Compound, Space group, System, Functional, Result, observed
tetragonal Sr2IrNbO6, I4/m, -, HSE06, computed minimum direct band gap 2.60 eV, -
monoclinic Sc2Te9, C2/m, no spin, r²SCAN+rVV10, volume per atom 32.2 Å^3/atom, -
Na2GeSeCl2, P21/m, -, r²SCAN+rVV10, minimum interband spacing to the next-higher band over near-edge electron states 0.19 eV; minimum splitting between the top two valence bands near the VBM 0.16 eV; splitting between the spin-up and spin-down conduction band minima 0.00 eV; magnitude of the exchange splitting of the valence band edge 0.00 eV; larger of the average electron and hole effective masses 0.26 m₀, -
tetragonal Tl3HgBr5, P4/mmm, -, r²SCAN+rVV10, volume per atom 30.6 Å^3/atom, -
GeBr2, R-3m, -, r²SCAN+D4, volume per atom 29.8 Å^3/atom, GeBr2 (P21/c): volume = 30.49 Å³/atom (diffraction)
monoclinic Zn2BeWN4, Pc, -, r²SCAN, mass per unit volume 7.17 g/cm³; energy relative to the most stable decomposition products 6 meV per atom; energy of cohesion 4.83 eV/atom, -
Sr2Rh5B4, Fmmm, -, r²SCAN, net magnetic moment μ 0.00 μB per atom, -
monoclinic KLiCd3O4, Cm, -, HSE06, net magnetic moment μ 0.00 μB per atom, -
trigonal Hg4TaCl6, P-31m, -, r²SCAN+rVV10, width of the transparency window above the lowest plasmon 0.00 eV; bandwidth of hyperbolic dispersion 1.99 eV; CIELAB chroma C*_ab 39; L* value 71; a* (redness/greenness) 6; CIE 1976 colour parameter b* 39, -
tetragonal TiCuIn2, P4/mmm, -, PBE, ΔH_f -0.02 eV/atom, -
CdHSI, Pmn21, -, vdW-DF3-opt2, mass per unit volume 4.82 g/cm³; energy relative to the most stable decomposition products 11 meV per atom, -
K2PdI4, P4/mmm, -, r²SCAN+rVV10, volume per atom 40.5 Å^3/atom, -
trigonal Al2Ge2Te5, P-3m1, -, r²SCAN+rVV10, effective hole mass m_h* along the direction of largest mass 10.82 m₀; separation ΔE between the top valence band and the next lower band at the hole band edge 0.93 eV; minimum interband spacing to the next-higher band over near-edge electron states 0.38 eV; minimum splitting between the top two valence bands near the VBM 0.48 eV; hole effective mass averaged in the layer plane 0.47 m₀, -
ErAg2In, Fm-3m, -, r²SCAN, ΔH_f -0.41 eV/atom, -
rhombohedral ZnAlPS, R3m, -, HSE06, computed minimum direct band gap 3.08 eV, -
SrPtCd, Pnma, -, isotropic Eliashberg theory in r²SCAN, "T_c (iso. Eliashberg, r2SCAN) 0.0 K", -
rhombohedral strontium nitride hydride, R-3m, -, G₀W₀@r²SCAN (with r²SCAN's spin-orbit coupling added), computed lowest direct G₀W₀ quasiparticle gap including SOC 2.98 eV; lowest direct bandgap relative to the fundamental bandgap (one-shot GW with spin-orbit interaction) 0.00 eV, -
rhombohedral LiBa4B3N6, R3m, -, r²SCAN, volume per atom 17.6 Å^3/atom, -
tetragonal ZnIn2SnN4, I-42m, -, r²SCAN, volume per atom 14.5 Å^3/atom, -
chalcopyrite CdGeP2, I-42d, -, r²SCAN with independent particles and r²SCAN's gap, high-frequency dielectric constant ε_∞ in the independent-particle approximation 11.06; variation of the optical absorption onset with polarisation 0.22 eV, electronic permittivity = 9.85 (chalcopyrite)
SrGeN2, P212121, -, r²SCAN, volume per atom 14.3 Å^3/atom, -
cubic SrRhAs, P213, -, r²SCAN, ΔH_f -1.00 eV/atom, -
Li2MgPdO3, Pmmn, temperature: 300, PBEsol, "lattice thermal conductivity along the most conductive direction at 300 K from the Boltzmann transport equation with PBEsol 24.85 W/(m K); orientation-averaged κ_ph at 300 K with all elements monoisotopic, from PBEsol Boltzmann transport 13.14 W/(m K); τ_4ph⁻¹/τ_tot⁻¹ of heat-carrying modes (300 K, BTE, PBEsol) 9 %; Λ_50 (PBEsol phonon BTE, 300 K) 22.9 nm", -
orthorhombic CsAgBr2, Cmcm, -, r²SCAN, ΔH_f -1.25 eV/atom, -